First-principles data

According to HSE06@PBE, Mg3ZnF8 [Cmmm] has a calculated smallest direct gap of 8.423 eV.
According to HSE06@PBE, ZnAl<sub>2</sub>O<sub>4</sub> spinel [Fd-3m, no. 227] (-1.6% biaxial strain parallel to (001)) has a calculated smallest direct gap of 5.813 eV.
According to DFT (PBEsol), Na3AlCSe [Ima2, orthorhombic] ((001) in-plane biaxial strain of -1%) has a calculated smallest direct gap of 0.967 eV.
At the HSE06@PBE level, tetragonal Ba<sub>2</sub>AgInO<sub>4</sub> [P4/mmm, no. 123] shows a calculated smallest direct gap of 3.018 eV.
At the GW (G0W0 from PBEsol) level, antifluorite Be<sub>2</sub>C (-1.5% [111] uniaxial strain) shows a calculated smallest direct gap of 5.173 eV.
According to PBE0@PBE, triclinic H<sub>2</sub>SeO<sub>3</sub> [P1, no. 1] (under 6 GPa pressure) has a calculated smallest direct gap of 7.091 eV.
According to HSE06@PBE, HfSn3O8 [I-42m] (at 2.5 GPa) has a calculated smallest direct gap of 3.740 eV.
In experiments on GaSe (R3m), the band gap is 2.0 eV. According to r²SCAN+rVV10, 3R-GaSe has a calculated smallest direct gap of 1.204 eV.
According to revPBE, orthorhombic Mg<sub>3</sub>PAs [Cmme, no. 67] (+1.2% [001] uniaxial strain) has a calculated smallest direct gap of 0.679 eV.
At the DFT (r2SCAN) level, a free-standing 2D crystal of Mg<sub>2</sub>SiSe<sub>6</sub>S shows a calculated smallest direct gap of 1.530 eV.
At the GW (G0W0 from PBE) level, trigonal In<sub>3</sub>GaSe<sub>2</sub>S<sub>2</sub> [P3m1, no. 156] shows a calculated smallest direct gap of 1.296 eV.
According to GLLB-SC, trigonal Mg<sub>3</sub>Sb<sub>2</sub> [P-3m1, no. 164] (-0.75% biaxial strain parallel to (0001)) has a calculated smallest direct gap of 2.137 eV.
At the HSEsol level, orthorhombic TiHfO<sub>4</sub> [Pnc2, no. 30] shows a calculated smallest direct gap of 4.804 eV.
According to HSE06@PBE, trigonal Mg<sub>2</sub>Hg<sub>3</sub>Zn<sub>3</sub>S<sub>8</sub> [P3m1, no. 156] has a calculated smallest direct gap of 1.278 eV.
In experiments on ZrO2 (tetragonal, P42/nmc), the smallest direct gap is 5.87 eV (film, nanostructure, 5 nm layers in Al2O3 nanolaminate, Al2O3 absorption subtracted, optical transmission and reflection). At the GW (G0W0 from LDA) level, ZrO2 [P42/nmc] (-0.8% uniaxial strain along [100]) shows a calculated smallest direct gap of 5.853 eV.
In the lab, unstrained LiCl (NaCl structure, Fm-3m) shows a band gap of 9.4 eV. According to GW (G0W0 from LDA), rock-salt LiCl [Fm-3m] (+2% uniaxial strain along [111]) has a calculated smallest direct gap of 8.858 eV.
According to PW91+SOC, cubic perovskite PbTiO<sub>3</sub> has a calculated smallest direct gap of 1.534 eV.
In the lab, Cd4HgTe5 (alloy, F-43m) shows a band gap of 1.05 eV (300 K, optical transmission). According to HSE06@PBE, tetragonal Cd<sub>4</sub>HgTe<sub>5</sub> [I-4, no. 82] has a calculated smallest direct gap of 1.135 eV.
In experiments on LiNbO3 (R3c), the smallest direct gap is 4.12 eV (optical absorption). According to DFT (PBEsol), LiNbO3 [P4/mbm] has a calculated smallest direct gap of 2.085 eV.
At the GW (G0W0 from PBE) level, InAl2N3 [Immm] (on the lattice of GaAl2N3) shows a calculated smallest direct gap of 4.548 eV.
According to HSE06@PBE, In2Ga2P3As [Pmm2] (-1% uniaxial strain along [100]) has a calculated smallest direct gap of 1.308 eV.
Experiment gives unstrained NaNO2 (Imm2) an optical gap of 3.14 eV (293.15 K, optical absorption edge). According to WC, ferroelectric NaNO<sub>2</sub> (-0.8% [001] uniaxial strain) has a calculated smallest direct gap of 2.613 eV.
According to HSE06@PBE, tetragonal Ba<sub>2</sub>HfZrO<sub>6</sub> [P4/mmm, no. 123] has a calculated smallest direct gap of 5.390 eV.
According to PBE0@PBE, CdHgZn2S4 [Cm] (at 1.5 GPa) has a calculated smallest direct gap of 2.595 eV.
According to PBE+D3, RbLi2CuO2 (rubidium lithium copper oxide) [I4mm, tetragonal] (lattice fixed to that of KLi2CuO2) has a calculated smallest direct gap of 3.321 eV.
According to DFT (PBE), monoclinic MgAlSe<sub>2</sub>I [P2/m, no. 10] has a calculated smallest direct gap of 1.435 eV.
In experiments on TiO2 (anatase, I41/amd), the smallest direct gap is 3.98 eV (experiment quoted from earlier work). At the hybrid DFT (HSE06) level, tetragonal TiO<sub>2</sub> [P4<sub>2</sub>/nmc, no. 137] shows a calculated smallest direct gap of 3.991 eV.
At the DFT (PBE) level, rhombohedral Li<sub>2</sub>CdZnP<sub>2</sub> [R3m, no. 160] (-1% biaxial strain parallel to (0001)) shows a calculated smallest direct gap of 1.079 eV.
According to PBE0, monoclinic TaNbO<sub>5</sub> [Pm, no. 6] (-0.75% [100] uniaxial strain) has a calculated smallest direct gap of 4.328 eV.
According to GW (G0W0 from PBE), cubic perovskite CsHgF<sub>3</sub> (+2% biaxial strain parallel to (001)) has a calculated smallest direct gap of 4.093 eV.
According to B3PW91, trigonal Hg<sub>2</sub>Cd<sub>2</sub>S<sub>3</sub>Se [P3m1, no. 156] has a calculated smallest direct gap of 0.856 eV.
As measured, unstrained SiC (3C, F-43m) has a smallest direct gap of 6.0 eV (298 K). At the revPBE level, 4H-SiC [P6<sub>3</sub>mc, no. 186] (-2.4% [0001] uniaxial strain) shows a calculated smallest direct gap of 3.377 eV.